Computed values

| Compound | Symmetry | System | Functional | Remark | Result | measured |
|---|---|---|---|---|---|---|
| monoclinic PtIr3Ge2Si2 | Pm, no. 6 | - | PW91 | - | enthalpy of formation -0.46 eV per atom | - |
| GaAlAs2 | Cm | neutral Ga vacancy (site 2 of 3), 36-atom cell, from the pure elements | PBEsol+D3(BJ) | doubtful: it includes the strain energy of another functional's geometry | E_form 3.62 eV | - |
| rock salt lanthanum monoselenide | Fm-3m, no. 225 | (110)-oriented surface, slab thickness = 12.8 Å | PBEsol | - | computed band-gap energy 0.00 eV | bulk LaSe (NaCl type, Fm-3m): band gap = 0 eV (a metal, no gap) |
| Pd3Ni | C2/c | (001) surface, 6.6 Å film | r2SCAN | - | total magnetic moment per atom 0.51 μB/atom | - |
| TiAl2 | - | (001) film, approx. thickness 12 Å, Pt instead of the outermost Al | PBE | - | N(E_F) 0.668 states/eV per atom | - |
| orthorhombic CoFe | Cmmm, no. 65 | - | RPBE | - | total magnetic moment per atom 2.23 μB/atom | CoFe (Pm-3m): net moment = 2.42 μB/atom (at room temperature, by vibrating sample magnetometry, on an annealed powder) |
| Bi2ScSbSe2Te4 | - | neutral missing tellurium atom (next to 1 Sb and 2 Sc) in a sheet, 20-atom supercell, referenced to the pure elements | r2SCAN | doubtful: it includes the strain energy of another functional's geometry | E_form 2.31 eV | - |
| Fe | - | (001) film, about 8 Å thick, with Ni for the outermost Fe | LDA | doubtful: the cells may be in different spin or electronic states, so their differences needn't come from the stated change | total magnetic moment per atom 1.57 μB/atom | - |
| triclinic MoTe4Br | P-1, no. 2 | sheet, layer number N = 1 | r2SCAN+D3(BJ) | - | nearest-neighbor distance averaged over all atoms 2.762 Å; out-of-plane distance between the outermost atoms 4.603 Å; cell length a 6.839 Å; b-axis length 15.81 Å | - |
| monoclinic LaYTaNbO8 | C2, no. 5 | - | r2SCAN | - | volume 13.1 Å³/atom | - |
| ZrMoSeTe3 | Pm | - | PET-OMat-S (machine-learned potential) | doubtful: it includes the strain energy of another functional's geometry | enthalpy of formation -0.57 eV per atom | - |
| GaAlP2 | Pmn21 | Cd substituting for Ga, under +1.5% of biaxial strain in the (001) plane, 12.5% Cd | PBEsol | - | cell length a 3.916 Å; b-axis length 7.831 Å; lattice constant c 5.410 Å; mean dopant-site bond length (CN = 4) 2.506 Å; relative variation of the volume per atom 0.712 % | - |